Simulation summary

Q: What does r²SCAN give for In5Au (P4/mmm)?
A: The D(E) averaged from about 0.2 eV below to about 0.2 eV above EF is 0.450 states/eV per atom.

Q: What does PBEsol+SOC give for Tl2Se (P-3m1) (lattice fixed to that of In2Se)?
A: The D(E) averaged from about 0.2 eV below to about 0.2 eV above EF is 0.223 states/eV per atom.

Task: estimate the optB88-vdW+SOC result for VNi (Pm-3m) (lattice fixed to that of MoV).
Answer: D(E) averaged from about 0.2 eV below to about 0.2 eV above EF 1.651 states/eV per atom, largest on-site spin moment 1.417 Bohr magnetons and largest magnitude of the atomic orbital moment μL 0.022 Bohr magnetons

Task: estimate the PBEsol+SOC result for Zn2CuZr3 (P4/mmm).
Answer: D(E) averaged from about 0.2 eV below to about 0.2 eV above EF 0.872 states/eV per atom

Q: What does GAM give for CrB-type ScSi (uniaxial strain ∥ [010]: -3%, transverse dimensions constant)?
A: The D(E) averaged from about 0.2 eV below to about 0.2 eV above EF is 0.470 states/eV per atom, the average Fermi velocity is 4.925 10⁵ m/s, the E(ε) − E(0) is 16.17 meV atom⁻¹ and the uniaxial stress (tension positive) is -10.21 GPa.

Task: estimate the r2SCAN+D3(BJ) result for RuLi2Cl6 (R-3) (remark: doubtful: the run may have ended in a false, metastable or unconverged electronic or spin state).
Answer: D(E) averaged from about 0.2 eV below to about 0.2 eV above EF 0.505 states/eV per atom and spin polarisation of the electronic states near the Fermi level -100 %

Q: What does r²SCAN give for InGa3N3As (Cm)?
A: The D(E) averaged from about 0.2 eV below to about 0.2 eV above EF is 0.050 states/eV per atom.

Task: estimate the GGA-PBEsol result for AuRh3La2 (R-3m).
Answer: D(E) averaged from about 0.2 eV below to about 0.2 eV above EF 0.652 states/eV per atom, modulus of rigidity (Hill average) 48.20 GPa, aggregate Young's modulus Y (VRH) 130.2 GPa, single-crystal elastic constant C11 217.6 GPa, single-crystal elastic constant C12 105.2 GPa and single-crystal elastic constant C13 107.9 GPa

Task: estimate the HSE result for B4AlSb3As2 (Imm2).
Answer: D(E) averaged from about 0.2 eV below to about 0.2 eV above EF 0.040 states/eV per atom

Task: estimate the mBEEF result for Ti3Zr (Cmcm).
Answer: D(E) averaged from about 0.2 eV below to about 0.2 eV above EF 1.062 states/eV per atom

Q: What does r2SCAN+SOC give for Sr2PtAl (R3m)?
A: The D(E) averaged from about 0.2 eV below to about 0.2 eV above EF is 0.776 states/eV per atom and the average Fermi velocity is 4.218 10⁵ m/s.

Task: estimate the DFT-LDA result for SnInSb (P6_3mc) (remark: doubtful).
Answer: D(E) averaged from about 0.2 eV below to about 0.2 eV above EF 0.414 states/eV per atom

Task: estimate the r²SCAN result for Co3Si (P6_3/mmc) ((10-10) biaxial strain, ε = +1%).
Answer: D(E) averaged from about 0.2 eV below to about 0.2 eV above EF 0.922 states/eV per atom, E(ε) − E(0) 3.398 meV atom⁻¹ and average of the two in-plane principal stresses (tension taken as positive) 5.205 GPa

Q: What does optB86b-vdW give for Ga6PtCa (P4/mmm)?
A: The D(E) averaged from about 0.2 eV below to about 0.2 eV above EF is 0.298 states/eV per atom.

Q: What does r²SCAN give for AlB2-type CrB2?
A: The D(E) averaged from about 0.2 eV below to about 0.2 eV above EF is 0.401 states/eV per atom, the average Fermi velocity is 3.211 10⁵ m/s, the spin polarisation of the electronic states near the Fermi level is 68.60 % and the largest on-site spin moment is 2.080 Bohr magnetons.
When CrB2 (P6/mmm) is measured, the ordered moment is 0.5 μB (hexagonal C32 (AlB2-type), single crystal, for Cr, neutron scattering).

Q: What does BEEF-vdW give for BaCaIrAgN (Imma) (+1% biaxial strain in the (001) plane, other dimensions held)?
A: The D(E) averaged from about 0.2 eV below to about 0.2 eV above EF is 0.448 states/eV per atom, the E(ε) − E(0) is 2.859 meV atom⁻¹ and the average of the two in-plane principal stresses (tension taken as positive) is 1.981 GPa.

Q: What does r²SCAN give for Al3Cu (P4/nmm)?
A: The D(E) averaged from about 0.2 eV below to about 0.2 eV above EF is 0.317 states/eV per atom.

Q: What does GGA-PBEsol give for V3Nb3Ir2 (R32)?
A: The D(E) averaged from about 0.2 eV below to about 0.2 eV above EF is 0.740 states/eV per atom.

Q: What does DFT-LDA give for Pt5Rh (Cmmm)?
A: The D(E) averaged from about 0.2 eV below to about 0.2 eV above EF is 1.868 states/eV per atom.

Q: What does r2SCAN+rVV10 give for RuNbSi (P-6m2) (+3% (10-10) biaxial strain, out-of-plane dimension fixed)?
A: The D(E) averaged from about 0.2 eV below to about 0.2 eV above EF is 0.540 states/eV per atom, the average Fermi velocity is 5.215 10⁵ m/s, the E(ε) − E(0) is 40.24 meV atom⁻¹ and the average of the two in-plane principal stresses (tension taken as positive) is 13.57 GPa.

Task: estimate the DFT-LDA result for Al5Ag3 (Amm2).
Answer: D(E) averaged from about 0.2 eV below to about 0.2 eV above EF 0.338 states/eV per atom

Q: What does r2SCAN+SOC give for IrTi (Cmcm) (lattice fixed to that of VIr)?
A: The D(E) averaged from about 0.2 eV below to about 0.2 eV above EF is 0.716 states/eV per atom.

Q: What does HSE give for RhCa2Si (Amm2)?
A: The D(E) averaged from about 0.2 eV below to about 0.2 eV above EF is 0.385 states/eV per atom and the average Fermi velocity is 4.868 10⁵ m/s.

Q: What does TM give for Pt4Co (I4/m)?
A: The D(E) averaged from about 0.2 eV below to about 0.2 eV above EF is 1.269 states/eV per atom, the spin polarisation of the electronic states near the Fermi level is -19.12 % and the largest on-site spin moment is 2.075 Bohr magnetons.